Computed values

Crystal & Space group & System & Method & Remark & Computed bandgap [eV] & measured \\
\hline
Ruddlesden-Popper barium orthoplumbate(001) & - & 6.6 Å film & HSE06@PBE & doubtful: the step to a band edge, which was taken from another method's bands, may not hold here & 2.64 & bulk Ba2PbO4 (tetragonal, I4/mmm): band gap 1.7 eV (powder) \\
tetragonal LaAlGe (lanthanum aluminum germanide) & I4$_{1}$md & (110) facet, 6.2 Å film & DFT-PBEsol & - & 0.00 & bulk LaAlGe (body-centred tetragonal, LaPtSi type, I41md): band gap 0 eV (metallic, no gap) \\
MgZnSe2 & P3m1 & - & DFT (LDA) & - & 1.48 & - \\
tetragonal GeO (germanium(II) oxide) & P4/nmm & sheet, 2 layers & HSE06@PBE & - & 2.26 & - \\
monoclinic NiCoB$_{2}$(100) & P2$_{1}$/m & 11.1 Å film & DFT (LDA) & - & 0.00 & - \\
monoclinic Sb$_{2}$OS$_{2}$ (antimony oxysulfide) & C2/m & sheet, 2 layers & SCAN & - & 1.83 & - \\
InSbSeTe$_{2}$ & - & sheet & DFT-PBE & - & 0.55 & - \\
α-quartz silicon dioxide(0001) & P3$_{1}$21 & 9.1 Å film & HSE06+D3(BJ) & - & 5.37 & bulk SiO2 (hexagonal, P3121): band gap 8.9 eV (direct) \\